Within HSE, PbS [Amm2] (+1.5% biaxial strain parallel to (001)) is found to have a volume per atom of 34 Å^3/atom. As measured, unstrained PbS (Fm-3m) has a volume of 25.98 Å³/atom (200 K, diffraction).